Simulation summary

Compound & Symmetry & Case & Method & Result & experiment \\
\hline
orthorhombic Cd3HgTe4 & Pmm2, #25 & - & HSE06 & computed Eg^dir 1.074 eV & Cd0.75Hg0.25Te (alloy, F-43m): optical gap = 1.03 eV (film, electrodeposited, annealed at 300 C, optical absorption) \\
trigonal GaInSc2N4 & P3m1, #156 & ε_[0001] = +1.6%, uniaxial & DD-r2SCANH & computed Eg^dir 2.610 eV & - \\
cubic AuCaSrSb & F-43m, #216 & - & LDA & computed Eg^dir 0.491 eV & - \\
rhombohedral AuCa2N & R3m, #160 & - & HSE06 & computed Eg^dir 1.215 eV & - \\
tetragonal Ag2BaSe2 & I4/mmm, #139 & in the BaAg2S2 lattice & HSE06 & computed Eg^dir 1.842 eV & - \\
InTaO4 & Cmmm & +4.5% shear strain between [010] and [100] & BLYP & computed Eg^dir 2.193 eV & - \\
rhombohedral F & R-3m, #166 & at p = 6 GPa & RS-DDH & computed Eg^dir 8.502 eV & - \\
rock-salt NaBr & Fm-3m & - & r2SCANh & computed Eg^dir 5.685 eV & band gap = 7.7 eV (single crystal) \\
MgPbSn2Te4 & P2/m & - & evGW0@r2SCAN & computed Eg^dir 0.579 eV & - \\
rhombohedral Ge7SSe5Te & R3m, #160 & - & MS0 & computed Eg^dir 0.388 eV & - \\
tetragonal NbTlO3 & P4mm, #99 & - & evGW0@PBEsol & computed Eg^dir 3.849 eV & - \\
RbCaSbI6 & P312 & - & HISS+SOC & computed Eg^dir 3.080 eV & - \\
wurtzite MgTe & P6_3mc, #186 & +3% shear, axes [11-20] and [0001] & HSE06 & computed Eg^dir 3.238 eV & unstrained MgTe (β, wurtzite, P63mc): band gap = 3.49 eV (direct) \\
HfAuAl & F-43m & -0.5% biaxial strain in the (001) plane & HSE06 & computed Eg^dir 1.097 eV & - \\
trigonal PtZrS3Te & P3m1, #156 & (0001)-plane biaxial strain: +1%, cell clamped out of plane & r2SCAN+D3(BJ) & computed Eg^dir 0.716 eV & - \\
stannite HgCu2SiTe4 & - & ε_[100] = -0.8%, uniaxial & HSE06 & computed Eg^dir 0.837 eV & - \\
Al2S2Se & Imm2 & - & HSE06 & computed Eg^dir 2.167 eV & - \\
rhombohedral ScLuB2O6 & R-3, #148 & ε_[0001] = +0.5%, uniaxial & HSE06 & computed Eg^dir 6.579 eV; E_strain 0.117 meV per atom; σ (uniaxial, tension positive) 0.709 GPa & - \\
KNa2Ag3SbP & R3m & - & HISS & computed Eg^dir 1.456 eV; hole conductivity effective mass (directional harmonic mean) 0.377 mₑ & - \\
tetragonal AuRb3Cl2 & I4/mmm, #139 & - & HSE06 & computed Eg^dir 3.445 eV & - \\
Al3As2Sb & I-4m2 & -1.5% biaxial strain in the (001) plane & PBEsol & computed Eg^dir 1.138 eV & - \\
CsCl-type BaTe & - & at p = 3 GPa & HSE06 & computed Eg^dir 1.663 eV & - \\
rhombohedral AlGaMgO4 & R3m, #160 & - & GW (G₀W₀@r2SCAN) & computed Eg^dir 5.500 eV & - \\
In4Se3S & R3m & +1% biaxial strain in the (0001) plane & optB86b-vdW & computed Eg^dir 0.285 eV & - \\
wurtzite BP & - & [0001] axis strained by -3.6%, remaining dimensions unchanged & PBEsol & computed Eg^dir 2.506 eV & BP (F-43m): smallest direct gap = 4.25 eV (film, photo- and electroreflectance) \\
Zr3N4 & R-3m & -1.6% biaxial strain in the (0001) plane & TASK & computed Eg^dir 1.939 eV & unstrained Zr3N4 (cubic Th3P4 type, I-43d): band gap = 1.6 eV (direct; spectroscopy combined with theory, soft X-ray spectroscopy) \\
monoclinic Pb5SrTe6 & C2/m, #12 & at p = 3 GPa & RS-DDH & computed Eg^dir 1.274 eV & - \\
Rb4HCl2Br & P2/m & -0.5% uniaxial strain along [100] & B1WC & computed Eg^dir 4.842 eV & - \\
trigonal GaSc2N3 & P-3m1, #164 & - & rVV10 & computed Eg^dir 1.964 eV & - \\
monoclinic AlGaIn3P5 & Cm, #8 & - & r2SCAN+SOC & computed Eg^dir 1.596 eV & - \\
monoclinic AuNO2F6 & P2/m, #10 & at p = 0.5 GPa & PBEsol+D3(BJ) & computed Eg^dir 1.558 eV & - \\
Be3Zn2S5 & R3m & - & HSE12 & computed Eg^dir 4.776 eV & - \\